Computed values

r2SCAN gives FeMg3Si2O8 (Pmc21, no. 26) (+1.5% [010] uniaxial strain) a net magnetic moment of 0.29 μB per atom.

MS2 gives an atomically thin sheet of SnHf3SSe7 a calculated smallest direct gap of 0.974 eV.

AM05 gives TaNbO5 (Pmc21) (+0.75% uniaxial strain along [010]) (remark: doubtful) a mean electron effective mass of 0.72 electron masses.

HSE06@PBE gives GaN5O14 (I-4) (+4.5% biaxial strain in the (001) plane) a calculated band gap of 3.74 eV.

PBE predicts that GaB2Sb3 (P3m1, no. 156) has a formation energy of 0.34 eV per atom.

PBEsol gives InBGaAl2P5 (R3m, no. 160) a lattice constant a of 3.786 Å, a lattice constant c of 47.19 Å, a density of 3.437 g/cm³ and a mean distance to the nearest neighbour of 2.267 Å.

LDA predicts that CuBaP (P63/mmc, no. 194) has a lattice constant a of 4.090 Å, a lattice constant c of 9.152 Å, a density of 5.809 g/cm³ and a mean distance to the nearest neighbour of 2.670 Å. As measured, CuBaP (P63/mmc) has a = 4.239 Å (X-ray diffraction).

PBE predicts that MoSiC2 (P63mc, no. 186) (+2% (0001) biaxial strain, out-of-plane dimension fixed) has a mean distance to the nearest neighbour of 1.964 Å, a shortest distance from Si to its first shell of neighbours of 1.920 Å and a longest distance from Si to its first shell of neighbours of 1.972 Å.

PBE+D3(BJ) predicts that AlCl3 (C2/m, no. 12) ((001) in-plane biaxial strain of -2.25%) has a lattice constant a of 5.802 Å, a lattice constant b of 10.04 Å, a lattice constant c of 6.202 Å, a density of 2.575 g/cm³, a mean distance to the nearest neighbour of 2.314 Å and a shortest distance from Cl to its first shell of neighbours of 2.313 Å. In experiments on AlCl3 (C2/m), a = 5.914, b = 10.234, c = 6.148 Å (diffraction structure refinement, on the paper's own axes). In experiments on unstrained AlCl3 (D015, C2/m), the density is 2.44 g/cm³.

PBE gives LuInSi2O7 (C2) a mean electron effective mass of 0.45 electron masses.

LDA predicts that ordered BaZr0.5Ti0.5O3 (P4/mmm, no. 123) (-1% [110] uniaxial strain) has a calculated band gap of 1.84 eV. When unstrained BaZr0.5Ti0.5O3 (alloy, Pm-3m) is measured, the band gap is 3.3 eV (diffuse reflectance).

PBE+D3(BJ) gives VBiSe4 (P-6m2, no. 187) a density of states within about 0.2 eV of the Fermi level of 0.560 states/eV per atom, a spin polarisation near the Fermi level of -10.73 % and a largest spin moment on one atom of 1.023 μB.

PET-OMat-S+D3(BJ) (machine-learned potential) predicts that InTaCl8 (P2) has a shear modulus (Hill average) of 5.56 GPa, a Young's modulus (Hill average) of 13.99 GPa and a Poisson's ratio (Hill average) of 0.258.

r2SCAN gives ordered Hf0.25Zr0.75Se2 (Amm2, no. 38) a density of 6.245 g/cm³, a mean distance to the nearest neighbour of 2.667 Å, a lattice constant a of 4.641 Å, a lattice constant b of 9.210 Å, a lattice constant c of 13.49 Å and a mean distance from the Se site to its first shell of neighbours of 2.976 Å.

SCAN gives Cd4SbB3O10 (Cm, no. 8) ((010) in-plane biaxial strain of -3%) a calculated band gap of 2.10 eV.

PBEsol+D3(BJ) predicts that ordered SnS1.5Se0.5 (P3m1, no. 156) has a calculated band gap of 0.51 eV.

PBE predicts that Nb2TaHfN4 (Pmm2, no. 25) (-1.5% (001) biaxial strain, out-of-plane dimension fixed) has a calculated band gap of 0.00 eV.

PBE gives InCuO2 (R-3m, no. 166) (external pressure of 20 GPa) a mean Fermi velocity of 1.898 10⁵ m/s.

WC predicts that ε-Fe3N has a density of states within about 0.2 eV of the Fermi level of 0.939 states/eV per atom, a spin polarisation near the Fermi level of -31.91 % and a largest spin moment on one atom of 1.859 μB. Measurements on it find an ordered moment of 2 μB (powder, for Fe, SQUID magnetometry).

GFN1-xTB (tight binding) gives ordered GaP0.2As0.8 (R3m, no. 160) ((0001) in-plane biaxial strain of +0.5%) a volume of 23.9 Å³ per atom.

PBE+D3(BJ) predicts that InS (C2/m, no. 12) (external pressure of 1.5 GPa) has a lattice constant a of 11.80 Å, a lattice constant b of 3.939 Å, a lattice constant c of 3.939 Å, a density of 5.655 g/cm³, a mean distance to the nearest neighbour of 2.526 Å and a mean distance from the S site to its 3 nearest neighbours of 2.706 Å. In the lab, InS (Pnnm) at ambient pressure shows a density of 5.18 g/cm³.

rVV10 gives AuTlCl4 (C2/m) (remark: doubtful) a density of states within about 0.2 eV of the Fermi level of 0.248 states/eV per atom.

WC gives ZrNb2MoN4 (P2/m) a formation energy of -1.33 eV per atom.

PBEsol gives Mg2GeSiN4 (P21) (-1% biaxial strain in the (010) plane) a mean electron effective mass of 0.31 electron masses.

MACE-MPA-0 (machine-learned potential) predicts that AlPt2 (I4/mmm) (remark: without LO-TO splitting) has a highest zone-center phonon frequency of 276 cm⁻¹.

LDA gives SnWTe4 (P3m1, no. 156) (remark: doubtful: it includes the strain energy of another functional's geometry) a formation energy of 0.13 eV per atom.

HSE06@PBE predicts that Pb2HfSnO6 (Pmm2) has a calculated band gap of 3.53 eV.

SevenNet-l3i5 (machine-learned potential) gives Al4CuPt (P4/mmm, no. 123) (remark: without LO-TO splitting) a highest zone-center phonon frequency of 343 cm⁻¹.

LDA predicts that Hf2ZrPb3O9 (P4/mmm, no. 123) (external pressure of 2.5 GPa) has a lattice constant a of 4.072 Å, a lattice constant c of 12.22 Å, a density of 9.948 g/cm³, a mean distance to the nearest neighbour of 2.200 Å, a shortest distance from Zr to its first shell of neighbours of 2.036 Å and a longest distance from Zr to its first shell of neighbours of 2.055 Å.

MACE-MPA-0 (machine-learned potential) gives Ge5Si9 (C2, no. 5) ((001) in-plane biaxial strain of +0.8%) a volume of 21.6 Å³ per atom.

PBEsol gives Cu2NiCo2 (Imm2, no. 44) ((010) in-plane biaxial strain of +1%) a net magnetic moment of 0.76 μB per atom.

PBEsol gives Li3Na3Cl4I2 (P2/m, no. 10) (+3% (100) biaxial strain, out-of-plane dimension fixed) a mean electron effective mass of 0.40 electron masses.